First-principles data

We ran Boltzmann equation in the hybrid HSE06 on Hf(CN2)2 (Pbcn) and found that its relative weight of the Wigner coherence term in κ_lat at 300 K (BTE with the HSE06 hybrid functional) is 15.87 %, its highest-to-lowest directional ratio of lattice thermal conductivity κ_l at 300 K obtained by solving the BTE with HSE06 is 1.64, its lattice thermal conductivity along the least conductive direction at 300 K (BTE, HSE06) is 1.80 W/(m·K), its average phonon linewidth as a percentage of frequency at 300 K from a BTE calculation at the HSE06 level is 3.46 % and its orientation-averaged phonon thermal conductivity at 300 K calculated with the HSE06 hybrid functional is 2.23 W/(m·K).

When orthorhombic NNa5O4W (Cmc2_1) is calculated with r2SCAN+rVV10, the ρ is 4.25 g/cm^3, the energy relative to the most stable decomposition products is -10 meV/atom and the E_coh is 4.49 eV per atom.

We ran r2SCAN+U+rVV10 on hexagonal Br9Mo2Rb3 (P6_3/mmc) and found that its V/N is 31.9 Å³ per atom. Experiment gives Br9Mo2Rb3 (P63/mmc) a volume of 31.38 Å³/atom (diffraction).

When cubic Be3Te4Zn (P-43m) is calculated with hybrid DFT (HSE06), the calculated band gap is 2.70 eV.

We ran r2SCAN+U on rhombohedral BaMn2O8P2 (R-3) and found that its V/N is 12.7 Å³ per atom.

We ran DFT (r2SCAN) on rhombohedral BBr2KO3Zn2 (R32) and found that its V/N is 22.4 Å³ per atom.

We ran DFT (r2SCAN) on orthorhombic Cu3NbSe2Te2 (Cmm2) and found that its κ_L along a at 300 K (BTE, r2SCAN) is 4.97 W/(m·K), its lattice thermal cond. κ_latt ∥ b (T = 300 K, r2SCAN, Boltzmann eq.) is 4.93 W/(m·K), its κ_ph ∥ c (300 K, BTE, r2SCAN) is 4.59 W/(m·K), its phonon mean-free-path at a normalised accumulated thermal conductivity of 0.5 at 300 K (Peierls–Boltzmann equation, r²SCAN) is 76.2 nm, its isotropic average of the lattice thermal conductivity tensor at 300 K without isotopic disorder (phonon Boltzmann equation, r2SCAN meta-GGA) is 4.91 W/(m·K) and its fractional four-phonon contribution to the inverse lifetime of heat-carrying phonons at 300 K from Boltzmann transport theory at the r2SCAN level is 8.8 %.

We ran HSE06+D3 on MgBeSn2P4 (I-4) and found that its calculated direct band gap is 1.89 eV, its ρ is 3.84 g/cm^3 and its energy relative to the most stable decomposition products is 41 meV/atom.

We ran DFT (r2SCAN) on RbZnAuS2 (Cccm) and found that its net spin moment is 0.00 Bohr magnetons per atom.

We ran r2SCAN+rVV10 on monoclinic Pr3SnTe2 (C2/c) and found that its E_form is -1.52 eV per atom.

We ran DFT (r2SCAN) on the (001) facet of monoclinic Ge2In2O7 and found that its specific surface energy is 1.16 J m⁻².

We ran r2SCAN+rVV10 on triclinic As2BiS4 (P1) and found that its E_form is -0.18 eV per atom.